Computed values

compound	symmetry	system	functional	remark	result	experiment
γ-copper(I) bromide	-	+1% uniaxial deformation along [111]	GGA-PBEsol	without LO-TO splitting	top zone-centre optical mode 148 cm-1	unstrained CuBr (F-43m): highest zone-centre phonon 138 cm⁻¹ (single crystal, 80 K, Raman)
rock-salt sodium chloride	-	-	LDA	-	V/N 20.4 Å^3/atom	volume 22.42 Å³/atom (295 K, diffraction)
InS	-	sheet, +0.8% uniaxial strain in its plane, at right angles to a shortest lattice vector	LDA	-	strain energy 0.365 meV per atom; 2D uniaxial stress σ (positive in tension) 0.469 N/m	-
hexagonal TaW₂N₃	P-62c	(0001)-plane biaxial strain: +2.4%, cell clamped out of plane	GGA-PBE	-	calculated Eg 0.00 eV	-
rhombohedral Li₈HfO₆	R-3	-	GGA-PBE	-	static k value 13.6	-
hexagonal TaCrN₂	P-6	-	SevenNet-0 (machine-learned potential)	-	wavenumber of the lowest-lying optical phonon at the Brillouin zone centre (negative if imaginary) 59.98 cm-1	-
CrNbSe4	Cmmm	-	r²SCAN	doubtful: it includes the strain energy of another functional's geometry	heat of formation -0.65 eV per atom	-
rutile TiO2	P42/mnm	-1.2% biaxial strain in the (110) plane	GFN1-xTB (tight binding)	-	CBM effective mass 1.12 m_0	unstrained TiO2 (anatase, I41/amd): electron mass 1 m_e (smallest effective mass, slightly oxygen-deficient)
tetragonal strontium titanate	I4/mcm	ε_biax = -3% in the (001) plane	LDA	-	V/N 11.0 Å^3/atom	unstrained SrTiO3 (I4/mcm): volume 11.84 Å³/atom (diffraction)
cubic potassium tantalate	-	ε_biax = -1.6% in the (001) plane	GGA-PBEsol	-	calculated smallest direct gap 2.714 eV	unstrained KTaO3 (Pm-3m): smallest direct gap 4.15 eV (295 K, spectroscopic ellipsometry)
orthorhombic Sc₅In₃N₈	Pmm2	+2.4% uniaxial deformation along [010]	GGA-PBE	doubtful	hole effective mass (harmonic mean over directions) 0.597 m_0	-
Ti5VC4	P-3m1	-	GGA-PBEsol	-	unit-cell parameter a 3.024 angstrom; length of lattice vector c 14.82 angstrom; density 4.789 g/cm^3; average nearest-neighbour interatomic distance 2.062 angstrom	-